DFT results

cubic Ca(110)/cubic MgAu(110), coincidence cell 2
functional: r2SCAN+rVV10
work of separation: 1.51 J/m²
shortest distance across: 2.84 Å
contact potential: -1.27 eV

I41/amd TiO2(112) on Fm-3m BaSe(100)
functional: r2SCAN+rVV10 with HSE06 band edges
valence offset (film less substrate): -3.20 eV
conduction offset (film less substrate): -2.28 eV

W(111) (Im-3m)/cubic Rb2Te(111)
functional: r2SCAN+rVV10
shortest distance across: 2.75 Å
interface dipole: 3.23 eV

In4GaN5 in P21
functional: HSE06 hybrid DFT
theoretical band gap: 0.94 eV
expt.: Ga0.2In0.8N (alloy, P63mc): band gap 0.98 eV (film, 10 K, photoluminescence)

cubic KBr(100) deposited on tetragonal PrOI(001)
functional: r2SCAN+rVV10 with HSE06 band edges
remark: 4f levels left out
valence offset (film less substrate): 0.281 eV
conduction offset (film less substrate): 1.48 eV

orthorhombic ZnGeN2(010) deposited on orthorhombic AlGaN2(100) [wurtzite (11-20)]
functional: r2SCAN+rVV10 with HSE06 band edges
valence offset (film less substrate): 0.438 eV
conduction offset (film less substrate): -0.686 eV

Hf3Pt–ZrO2 interface
functional: r2SCAN meta-GGA
remark: a learned potential made the glass
work function of the parted electrode: 3.64 eV
unrelaxed work of separation: 4.42 J/m²

cubic HoHg(100)/cubic CaO(100)
functional: r2SCAN+rVV10
shortest distance across: 2.40 Å
interface dipole: 3.04 eV

tetragonal AgTcO4(112) deposited on monoclinic YNbO4(22-1)
functional: r2SCAN+rVV10 with HSE06 band edges
valence offset (film less substrate): 0.142 eV
conduction offset (film less substrate): -2.52 eV

rhombohedral CdCl2(0001) deposited on rhombohedral IrF3(0001)
functional: r2SCAN+rVV10 with HSE06 band edges
valence offset (film less substrate): -2.08 eV
conduction offset (film less substrate): -0.444 eV

P63/mmc MnTe(10-10) on Pm-3m BaSnO3(100)
functional: r2SCAN+rVV10
work of separation: 0.400 J/m²
shortest distance across: 2.96 Å
interface dipole: -0.876 eV

orthorhombic Mg2PN3(100) deposited on orthorhombic Zn2PN3(100)
functional: r2SCAN+rVV10 with HSE06 band edges
valence offset (film less substrate): -0.215 eV
conduction offset (film less substrate): 0.723 eV

hexagonal Sc2O2S(0001)/orthorhombic CrSBr(001)
functional: r2SCAN+rVV10
work of separation: 0.220 J/m²
shortest distance across: 3.23 Å
interface dipole: 0.0268 eV

single-layer MoSe2/NbC(100) interface
functional: r2SCAN+rVV10
unrelaxed work of separation: 0.591 J/m²
spacing: 3.11 Å
work function of the contact: 3.73 eV
change of vacuum level on adding the sheet: 0.398 eV

P2Zr2O9 in contact with 4H-SiC
functional: dielectric-dependent PBE0
remark: a learned potential made the glass
theoretical insulator gap: 7.61 eV

W6RuC7 (tungsten ruthenium carbide) in P-6
functional: r2SCAN meta-GGA
density: 14.81 g/cm³
energy above competing phases: 77 meV/atom
cohesive energy: 7.75 eV/atom
states at Fermi level: 0.26 per eV per atom

ZnSbP in P41212
functional: r2SCAN meta-GGA
shear modulus: 33 GPa
Young's modulus: 83 GPa

cubic NiO(100) deposited on cubic Si(100)
functional: r2SCAN+rVV10 with HSE06 band edges
valence offset (film less substrate): -1.98 eV
conduction offset (film less substrate): 1.53 eV

NiGa/In2AsP(110) Schottky contact
functional: r2SCAN with HSE06 band edges
remark: this method failed a lab check: a barrier's change between two contacts on one III–V crystal; this method failed a lab check: a barrier's change between two nitrides or other such compounds on Si or Ge
electron barrier: -0.0981 eV
hole barrier: 0.849 eV

Fm-3m NbC(100) on Fm-3m ZrN(100)
functional: r2SCAN+rVV10
work of separation: 3.75 J/m²
shortest distance across: 2.23 Å
contact potential: 1.60 eV

interface of GaAs1−xSbx (x = 0.9375) with In0.125Al0.875As0.5Sb0.5 grown on InP(001)
functional: HSE06 with spin–orbit coupling
electron barrier from the first layer into the second: 0.0419 eV
hole barrier from the first layer into the second: 0.781 eV
theoretical first layer's gap: 0.688 eV
theoretical second layer's gap: 1.51 eV

tetragonal TaTe4(110)/cubic ZnS(110)
functional: r2SCAN+rVV10
shortest distance across: 2.75 Å
interface dipole: -1.14 eV

cubic CdSe(110)/rhombohedral GeTe(11-20)
functional: r2SCAN+rVV10
work of separation: 0.669 J/m²
shortest distance across: 2.76 Å
interface dipole: -0.0452 eV

Ta3NiB5 in P-62c
functional: r2SCAN meta-GGA
density: 12.30 g/cm³
cohesive energy: 7.33 eV/atom
states at Fermi level: 0.125 per eV per atom